Computed values

an optimally tuned hybrid with spin-orbit coupling predicts that AlTlSe3 (No. 9) has a calculated bandgap of 1.67 eV. HSE06 gives BiMg6SbN2 (No. 225) a calculated bandgap of 1.37 eV. HSE06 predicts that KLi2P9 (P1) has a calculated bandgap of 2.38 eV. HSE06 predicts that KIn4P4F24I (No. 79) has a calculated bandgap of 4.73 eV. r²SCAN gives CaSiN2 (P212121) a calculated bandgap of 4.44 eV. Measurements on CaSiN2 (orthorhombic, Pbca) find an optical gap of 4.16 eV (approximate value, diffuse reflection spectrum). HSE06 gives Sn3GeO8 (No. 71) a calculated bandgap of 2.84 eV. r²SCAN predicts that Cs8Ag (I4/m) has a calculated bandgap of 0.00 eV. HSE06 predicts that SnGeTe2 (Cc) has a calculated bandgap of 0.69 eV. HSE06 gives BeSiN2 (beryllium silicon nitride) (No. 92) a calculated bandgap of 6.40 eV. vdW-DF3-opt2 predicts that Ta3S4 (No. 176) has a calculated bandgap of 0.00 eV. HSE06 gives InGa3Se4 (Pnma) a calculated bandgap of 1.90 eV. HSE06 predicts that Pa7LaO19 (No. 160) has a calculated bandgap of 3.39 eV. r²SCAN gives Na3Mo4O12 (Im-3) a calculated bandgap of 0.00 eV. HSE06 gives ZnSb2 (No. 33) a calculated bandgap of 1.23 eV. r²SCANh gives Zn3Si2As6H4 (No. 43) a calculated bandgap of 2.31 eV. HSE06 gives scheelite zirconium germanate a calculated bandgap of 5.83 eV. HSE06 predicts that NiAs-type vanadium monotelluride (No. 194) has a calculated bandgap of 1.16 eV. HSE06 predicts that Ni2Co3Ti5Li3Ge5 (No. 5) has a calculated bandgap of 1.36 eV. r²SCAN predicts that AlZnP2N5 (No. 8) has a calculated bandgap of 3.03 eV. HSE06 predicts that Nb3La3Sr2O14 (No. 5) has a calculated bandgap of 4.32 eV. DD-RSH-CAM with spin-orbit coupling gives In7AlAs8 (F-43m) a calculated bandgap of 0.67 eV. HSE06 gives TiMg2N2F2 (No. 166) a calculated bandgap of 1.98 eV. r²SCAN predicts that CuBS2 (No. 29) has a calculated bandgap of 2.22 eV. When CuBS2 (I-42d) is measured, the band gap is 3.61 eV (powder, UV-Vis diffuse reflectance). r²SCAN+rVV10 gives Bi6Nd14O15 (No. 115) (remark: 4f levels left out) a calculated bandgap of 0.00 eV. HSE06 gives VTiGdSrO6 (No. 4) a calculated bandgap of 1.51 eV. r²SCAN+rVV10 predicts that TlPd5Te (No. 123) has a calculated bandgap of 0.00 eV. r²SCAN predicts that AlZn2Rh3 (No. 123) has a calculated bandgap of 0.00 eV. HSE06 predicts that MgSnO2F2 (Pmma) has a calculated bandgap of 3.47 eV. HSE06 gives In2Rb2TeS3 (No. 15) a calculated bandgap of 2.72 eV. HSE06 gives CuAgF5 (No. 15) a calculated bandgap of 2.11 eV. r²SCAN gives ThHgLa2O6 (No. 166) a calculated bandgap of 2.63 eV. r²SCAN predicts that Ti11Ge4Si (No. 97) has a calculated bandgap of 0.00 eV.